DFT results

AlFeSc2O6 in C2/m
functional: PBEsol
remark: doubtful
net magnetic moment: 0.2 μB/atom

NiLuGe3 in Cmmm
functional: PBE
net magnetic moment: 0.0 μB/atom

Fe2CoO4 in Fd-3m, (001) biaxial strain, ε = +0.5%
functional: LAK
remark: doubtful: the cell isn't fully relaxed
net magnetic moment: 1.9 μB/atom
expt.: unstrained Fe2CoO4 (inverse spinel, Fd-3m): saturation moment per atom = 0.529 μB (extrapolated to 0 K)

HfTiNb2O8 in C222
functional: vdW-DF-cx
net magnetic moment: 0.1 μB/atom

NbVS4, atomically thin sheet, -1% uniaxial strain along the shortest lattice vector
functional: LDA
net magnetic moment: 0.0 μB/atom

RuIrCl6, atomically thin sheet
functional: PW91
net magnetic moment: 0.1 μB/atom

Tl11Mn2K5 in Amm2
functional: PBE
net magnetic moment: 0.4 μB/atom

FeAgLiO2 in C2/c
functional: PBE+U
net magnetic moment: 0.0 μB/atom

Ag5FeGe2O8 in C2
functional: r²SCAN
net magnetic moment: 0.3 μB/atom

CuMgO2 in P3m1, P3m1 ordered phase, 25% dissimilar pairs
functional: PBE+U
net magnetic moment: 0.2 μB/atom

NiFe in P4mm, -1.5% biaxial strain in the (001) plane
functional: PBE
net magnetic moment: 1.6 μB/atom
expt.: unstrained Fe0.5Ni0.5 (alloy, Fm-3m): saturation moment per atom = 1.65 μB (magnetisation)

Cr3LiO8 in Pnnm
functional: r2SCAN+rVV10
remark: not the ground state
net magnetic moment: 0.2 μB/atom

Ni2PtVSi4 in Pm
functional: revTPSS
net magnetic moment: 0.1 μB/atom

LiMnF3 in P6322
functional: WC
remark: not the ground state
net magnetic moment: 1.0 μB/atom

IrK2F6 in P-3m1
functional: optB88-vdW
net magnetic moment: 0.1 μB/atom

MnPTe3 in C2/m, (001) biaxial strain, ε = -3%
functional: rev-vdW-DF2
net magnetic moment: 0.0 μB/atom

SnCoCu2Se4 in Fmm2, [001] axis strained by +3%, remaining dimensions unchanged
functional: PBEsol
net magnetic moment: 0.0 μB/atom

MnPbCl6 in Pmma, cell parameters taken from PbTiCl6
functional: rVV10
net magnetic moment: 0.5 μB/atom

NiFeIn2O6 in C2/c
functional: r²SCAN
net magnetic moment: 0.6 μB/atom

Mn2PBr in R3m
functional: PBEsol
net magnetic moment: 0.5 μB/atom

Co in Fm-3m
functional: SCAN
net magnetic moment: 1.8 μB/atom
expt.: saturation moment per atom = 1.7 μB (fcc, bulk phase value)

CuNiCo in C2, (010) biaxial strain, ε = -4.5%
functional: r2SCAN+rVV10
net magnetic moment: 0.8 μB/atom

SnCdCu2O4 in P-3m1, at p = 4 GPa
functional: PBEsol+D3(BJ)
net magnetic moment: 0.0 μB/atom

RhCo2 in P-6m2
functional: LDA
net magnetic moment: 1.3 μB/atom

YTiO3 in P3m1, at p = 10 GPa
functional: PBEsol
net magnetic moment: 0.2 μB/atom
expt.: YTiO3 (orthorhombic GdFeO3-type perovskite, Pnma) at ambient pressure: saturation moment per atom = 0.16 μB (single crystal, magnetometry)

Al3CuEr2 in R-3m, uniaxial strain ε = -1.6% along [0001]
functional: LDA
net magnetic moment: 0.8 μB/atom

ZrMo3Fe3Ge6 in Cmm2
functional: PBEsol
remark: not the ground state
net magnetic moment: 0.6 μB/atom

WIrO5 in Amm2
functional: r²SCAN
net magnetic moment: 0.0 μB/atom

Sn4Ni4Co3 in P3m1
functional: PBEsol
net magnetic moment: 0.0 μB/atom

Al2BiTiO6 in R3, cell parameters taken from TiBiFe2O6
functional: PBE
net magnetic moment: 0.1 μB/atom

Cr3MnSe4 in P2/m, +2.4% uniaxial strain along [100]
functional: RPBE
net magnetic moment: 0.1 μB/atom

ordered MnPS1.5Se1.5 in R3, (0001) biaxial strain, ε_∥ = +3%, ε_⊥ = 0
functional: rev-vdW-DF2
net magnetic moment: 0.0 μB/atom